Computed values

Compound; Symmetry; Case; measured; Theory; Remark; Result
GeO2; P41212; at 4 GPa; GeO2 (α-cristobalite type, P41212) at ambient pressure: a = 4.99, c = 7.06 Å; DFT (PBEsol); doubtful; "lattice constant a 4.658 Å; c-axis lattice parameter 6.955 Å; average nearest-neighbor distance ⟨d_NN⟩ 1.752 Å; ⟨d_NN⟩ (Ge site, 4-fold coordination) 1.754 Å"
Na5VO5; C2/c; -; -; PBE+U; -; "lattice constant a 6.235 Å; lattice constant b 10.10 Å; c-axis lattice parameter 9.967 Å; lattice angle β of the conventional cell 107.3 degrees"
DyTaO4; P2/c; -; a = 5.14 Å (on the paper's own axes); DFT (PBEsol); not the ground state; "lattice constant a 5.119 Å; lattice constant b 5.434 Å; c-axis lattice parameter 5.302 Å; calculated density 9.244 g/cm3; average nearest-neighbor distance ⟨d_NN⟩ 1.981 Å; lattice angle β of the conventional cell 96.99 degrees"
Sc2O3; P-3m1; +1.2% uniaxial strain along [11-20]; unstrained Sc2O3 (Ia-3): density = 3.864 g/cm³ (powder, given as specific gravity); DFT (PBEsol); -; "lattice constant a 3.347 Å; c-axis lattice parameter 5.547 Å; calculated density 4.211 g/cm3; average nearest-neighbor distance ⟨d_NN⟩ 2.086 Å; shortest Sc–X distance (X in the first shell) 2.026 Å; longest Sc–neighbour distance in the first coordination sphere 2.414 Å"
Hf3ZrSe3STe4; Cm; +1.6% uniaxial strain along [010]; -; PBE+D3(BJ); -; "lattice constant a 26.30 Å; lattice constant b 3.838 Å; c-axis lattice parameter 6.532 Å; calculated density 7.309 g/cm3; average nearest-neighbor distance ⟨d_NN⟩ 2.702 Å; shortest S–X distance (X in the first shell) 2.515 Å"
PdAu2Sn; P3m1; at 8 GPa; -; DFT (r2SCAN); -; "lattice constant a 3.077 Å; c-axis lattice parameter 8.567 Å; calculated density 14.63 g/cm3; average nearest-neighbor distance ⟨d_NN⟩ 2.738 Å; ⟨d_NN⟩ (Sn site, 12-fold coordination) 2.919 Å"
CoPdSbAs; Pmm2; -1.2% biaxial strain in the (001) plane; -; DFT (r2SCAN); -; "lattice constant a 3.726 Å; lattice constant b 5.301 Å; c-axis lattice parameter 6.817 Å; calculated density 8.929 g/cm3; average nearest-neighbor distance ⟨d_NN⟩ 2.482 Å; shortest Pd–X distance (X in the first shell) 2.599 Å"
Mo3SnS8; P-6m2; +0.5% biaxial strain in the (0001) plane; -; r2SCAN+D3(BJ); -; "lattice constant a 3.290 Å; c-axis lattice parameter 24.44 Å; calculated density 4.804 g/cm3; average nearest-neighbor distance ⟨d_NN⟩ 2.451 Å; shortest Sn–X distance (X in the first shell) 2.510 Å; longest Sn–neighbour distance in the first coordination sphere 2.510 Å"
Sc2CrAsP; Pnma; -; -; DFT (PBE); -; "lattice constant a 6.807 Å; lattice constant b 3.714 Å; c-axis lattice parameter 13.97 Å"
Cs2CuBiF6; P4/mmm; -; -; DFT (PBEsol); -; "lattice constant a 4.461 Å; c-axis lattice parameter 10.03 Å; calculated density 5.428 g/cm3; average nearest-neighbor distance ⟨d_NN⟩ 2.374 Å"
In2GaAlO6; P-6m2; +1% biaxial strain in the (0001) plane; -; DFT (PBE); -; "lattice constant a 3.362 Å; c-axis lattice parameter 12.01 Å; calculated density 5.963 g/cm3; average nearest-neighbor distance ⟨d_NN⟩ 1.987 Å; shortest Al–X distance (X in the first shell) 1.879 Å; longest Al–neighbour distance in the first coordination sphere 1.941 Å"
Sc2S2Se; P-3m1; -; -; PBE+D3(BJ); -; "lattice constant a 4.005 Å; c-axis lattice parameter 9.734 Å; calculated density 2.861 g/cm3; average nearest-neighbor distance ⟨d_NN⟩ 2.451 Å"
InGa2N3; P63mc; -0.5% biaxial strain in the (0001) plane; -; DFT (PBE); -; "lattice constant a 3.319 Å; c-axis lattice parameter 16.45 Å; calculated density 6.272 g/cm3; average nearest-neighbor distance ⟨d_NN⟩ 1.991 Å; shortest N–X distance (X in the first shell) 1.943 Å; longest N–neighbour distance in the first coordination sphere 2.195 Å"
Ta3Nb2C5; C2/m; +2.4% biaxial strain in the (001) plane; -; DFT (PBE); -; "lattice constant a 10.77 Å; lattice constant b 3.242 Å; c-axis lattice parameter 7.708 Å; calculated density 11.24 g/cm3; average nearest-neighbor distance ⟨d_NN⟩ 2.230 Å; shortest C–X distance (X in the first shell) 2.219 Å"
hexagonal cesium magnesium chloride; -; -0.5% biaxial strain in the (0001) plane; unstrained CsMgCl3 (hexagonal, CsNiCl3 type, P63/mmc): a = 7.269, c = 6.187 Å (single crystal, X-ray diffraction), density = 3.07 g/cm³ (single crystal, directly measured density); DFT (PBE); -; "lattice constant a 7.410 Å; c-axis lattice parameter 6.263 Å; calculated density 2.939 g/cm3; average nearest-neighbor distance ⟨d_NN⟩ 2.756 Å; shortest Cs–X distance (X in the first shell) 3.709 Å; longest Cs–neighbour distance in the first coordination sphere 3.889 Å"
In6P5Sb; Cm; -0.5% uniaxial strain along [100]; -; DFT (PBEsol); -; "lattice constant a 18.34 Å; lattice constant b 4.233 Å; c-axis lattice parameter 8.494 Å; calculated density 4.996 g/cm3; average nearest-neighbor distance ⟨d_NN⟩ 2.564 Å; shortest P–X distance (X in the first shell) 2.535 Å"
BST50 (BaSrTi2O6); P4/mmm; -2% biaxial strain in the (110) plane; -; DFT (PBE); -; "lattice constant a 3.973 Å; c-axis lattice parameter 7.813 Å; calculated density 5.614 g/cm3; average nearest-neighbor distance ⟨d_NN⟩ 2.119 Å; shortest O–X distance (X in the first shell) 1.916 Å; longest O–neighbour distance in the first coordination sphere 1.990 Å"
BaSr2Mn3O9; P63/mmc; -; -; PBE+U; -; "lattice constant a 5.558 Å; c-axis lattice parameter 13.74 Å"
Zn5S3Se2; R3m; -; -; DFT (r2SCAN); -; "lattice constant a 3.886 Å; c-axis lattice parameter 47.71 Å; calculated density 4.639 g/cm3; average nearest-neighbor distance ⟨d_NN⟩ 2.362 Å"
tetrataenite (NiFe); -; -; "a = 2.533, c = 3.582 Å (tetrataenite, X-ray diffraction); NiFe (tetrataenite, P4/mmm): density = 8.28 g/cm³"; DFT (PBE); -; "lattice constant a 2.518 Å; c-axis lattice parameter 3.585 Å; calculated density 8.371 g/cm3; average nearest-neighbor distance ⟨d_NN⟩ 2.518 Å; shortest Ni–X distance (X in the first shell) 2.518 Å; longest Ni–neighbour distance in the first coordination sphere 2.526 Å"
TaWTe8; P422; -; -; DFT (PBE); -; "lattice constant a 6.618 Å; c-axis lattice parameter 6.870 Å; calculated density 7.646 g/cm3; average nearest-neighbor distance ⟨d_NN⟩ 2.848 Å; shortest Ta–X distance (X in the first shell) 2.889 Å; longest Ta–neighbour distance in the first coordination sphere 2.889 Å"
SnGeSi3; R3m; +1% biaxial strain in the (0001) plane; -; DFT (PBEsol); -; "lattice constant a 4.068 Å; c-axis lattice parameter 49.26 Å; calculated density 3.889 g/cm3; average nearest-neighbor distance ⟨d_NN⟩ 2.419 Å; shortest Sn–X distance (X in the first shell) 2.537 Å; longest Sn–neighbour distance in the first coordination sphere 2.642 Å"
PrCr4In8; I4/mmm; -; -; DFT (PBE); -; "lattice constant a 10.02 Å; c-axis lattice parameter 5.619 Å"
TaSi; P63/mmc; at 3 GPa; -; DFT-LDA; -; "lattice constant a 4.303 Å; c-axis lattice parameter 4.898 Å; calculated density 8.838 g/cm3; average nearest-neighbor distance ⟨d_NN⟩ 2.449 Å; shortest Si–X distance (X in the first shell) 2.449 Å; longest Si–neighbour distance in the first coordination sphere 2.484 Å"